Computed values

rVV10 predicts that monazite-type SrSeO4 has a volume of 15 A^3/atom. When it is measured, the volume is 14.52 Å³/atom (diffraction).
PBE gives antifluorite Na2S in Fm-3m a second-order elastic constant C33 of 53.8 GPa, a second-order elastic constant C44 of 17.4 GPa and a second-order elastic constant C66 of 17.4 GPa. Experimentally, Na2S (Fm-3m) has a C44 of 21.3 GPa (antifluorite).
HSEsol gives Bi2Hg3S2Cl8 in C2/m, #12 a volume of 26 A^3/atom. In the lab, it shows a volume of 26.40 Å³/atom (293 K, diffraction).
HSE06 predicts that antifluorite Mg2Pb has a ΔEf of -0.1 eV atom⁻¹. Experimentally, Mg2Pb (Fm-3m) has a formation enthalpy of -12.6 kcal/mol.
PBE predicts that Ag4V2O7 in Pbca, #61 (remark: it relaxed far from the starting structure) has a unit-cell parameter a of 11.523 Å, a cell length b of 15.100 Å and a length of lattice vector c of 18.939 Å.
vdW-DF-cx gives cubic perovskite TlMnCl3 in Pm-3m a computed energy band gap of 2.4 eV.
G₀W₀@HSE06 gives NaGe3P3 in Pmc21, #26 (on the r2SCAN structure) a computed energy band gap of 2.2 eV. As measured, NaGe3P3 (Pmc21) has an optical gap of 2.06 eV (at an unstated temperature, by diffuse reflectance).
optB86b-vdW predicts that helvite (Be3Mn4Si3O12S) (remark: in its own antiferromagnetic order) has a net magnetic moment μ of 0.0 μB/atom.
vdW-DF2 gives ferroselite (FeSe2) a second-order elastic constant C33 of 173 GPa, a second-order elastic constant C44 of 56.1 GPa and a second-order elastic constant C66 of 75.3 GPa.
HSE06 with spin-orbit coupling predicts that Tl2TeI6 in P21/c (on the r2SCAN+rVV10 structure) has a computed smallest direct gap of 1.87 eV. In experiments on it, the optical gap is 1.47 eV (optical).
rev-vdW-DF2 gives ScNi in Pm-3m, #221 a ΔEf of -0.6 eV atom⁻¹. As measured, it has a formation enthalpy of -89.4 kJ/mol (powder, direct synthesis calorimetry).
r²SCAN0 predicts that B2 ErAu has a unit-cell parameter a of 3.533 Å. When it is measured, a = 3.527 Å (diffraction).
revTPSS predicts that L10 MnPt (remark: in its own antiferromagnetic order) has a net magnetic moment μ of 0.0 μB/atom.
BEEF-vdW gives chalcopyrite CuInS2 a vL of 4.51 km/s, a shear-wave speed of 2.32 km/s and a Debye temperature of 272 K. In experiments on it, the Debye temperature is 273 K (chalcopyrite, low-temperature limit, T to 0 K).
PBEsol gives CdSnP2 chalcopyrite (remark: of the electrons alone, at long wavelengths) an optical index n of 3.64 and a refractive index anisotropy (Δn) of 0.0864. Measurements on it find a refractive index of 3.1 (chalcopyrite, at 1600 nm).
B3LYP gives Fe2As in P4/nmm (remark: in its own antiferromagnetic order) a net magnetic moment μ of 0.0 μB/atom.
PBE0 predicts that perovskite HoCoO3 has a volume of 10 A^3/atom. When it is measured, the volume is 10.27 Å³/atom (diffraction).
r²SCAN0 gives pyrite-type PtAs2 a unit-cell parameter a of 5.954 Å. In experiments on it, a = 5.95 Å (C2 (pyrite type), diffraction).
r²SCAN+U predicts that NaCrSi2O6 in C2/c has a bulk elastic modulus of 133 GPa. In the lab, it shows a bulk modulus of 127.5 GPa (single crystal, single-crystal X-ray P-V data to 9.28 GPa).
r2SCAN gives spinel CdIn2O4 in Fd-3m a computed energy band gap of 1.6 eV.
r²SCAN+rVV10 predicts that CrB-type YSi has a ΔEf of -0.9 eV atom⁻¹. Measurements on it find a formation enthalpy of -135 kJ/mol (298 K).
vdW-DF3-opt2 predicts that NiCr2O4 in Fd-3m, #227 has a ΔEf of -1.8 eV atom⁻¹. In the lab, it shows a formation enthalpy of -1375.7 kJ/mol (cubic, 298 K).
PBE0 predicts that TaCl3 in C2/m, #12 has a computed energy band gap of 2.2 eV.
rVV10 gives α-BaZn2As2 in Pnma, #62 a unit-cell parameter a of 10.152 Å, a cell length b of 4.315 Å and a length of lattice vector c of 11.047 Å. In the lab, BaZn2As2 (Pnma) shows a = 10.01, b = 4.246, c = 10.91 Å (diffraction, on the paper's own axes).